How well do first-principles methods describe ErSeF (Pnma)?

### Volume
| source | value | notes |
|---|---|---|
| r²SCAN | 20.57 Å³/atom | calculated |
| expt. | 21.06 Å³/atom | diffraction |